DFT results

r2SCAN predicts that Ca₂Pd₆P₃ (P6̄2m) has a mean atomic volume of 17.2 Å3/atom.
r2SCAN predicts that ZnSnBi₂ (I4̄2d) has a mean atomic volume of 34.7 Å3/atom.
r2SCAN+rVV10 gives TaW (Cmmm) a mean atomic volume of 16.6 Å3/atom.
HSE06 predicts that Sr₂WO₅ (Pnma) has a mean atomic volume of 13.7 Å3/atom.
r2SCAN predicts that CeCuAl (P-62m) has a mean atomic volume of 20.2 Å3/atom.
r2SCANh gives BiIn₃₁N₃₂ (Pm3̄m) a mean atomic volume of 12.6 Å3/atom.
HSE06 predicts that Sr₂Nb₂O₇ (Cmc2₁) has a mean atomic volume of 13.9 Å3/atom. In experiments on it, the volume is 13.58 Å³/atom (diffraction).
r2SCAN gives Fe₅Al₈ (I4̄3m) a mean atomic volume of 13.1 Å3/atom.
HSE06 gives ordered BeGe₀.₅Si₀.₅N₂ (Pc) a mean atomic volume of 8.7 Å3/atom.
HSE06 predicts that Sr₂Ti₃O₈ (C2/m) has a mean atomic volume of 13.2 Å3/atom.
optB86b-vdW gives α-PbO a mean atomic volume of 20.3 Å3/atom. Experiment gives it a volume of 19.84 Å³/atom (diffraction).
r2SCAN+D4 predicts that Sb₁₆Te₃ (R3̄m) has a mean atomic volume of 31.3 Å3/atom.
r2SCAN predicts that NaMn₂N₃ (Cmc2₁) has a mean atomic volume of 12.2 Å3/atom.
r2SCAN+rVV10 predicts that SrPd₂Zn₂ (I4/mmm) has a mean atomic volume of 19.4 Å3/atom.
r2SCAN+rVV10 predicts that Cr₃TiTe₈ (R3̄m) has a mean atomic volume of 27.0 Å3/atom.
r2SCAN+rVV10 gives Ga₂SiTe (I4̄2d) a mean atomic volume of 25.5 Å3/atom.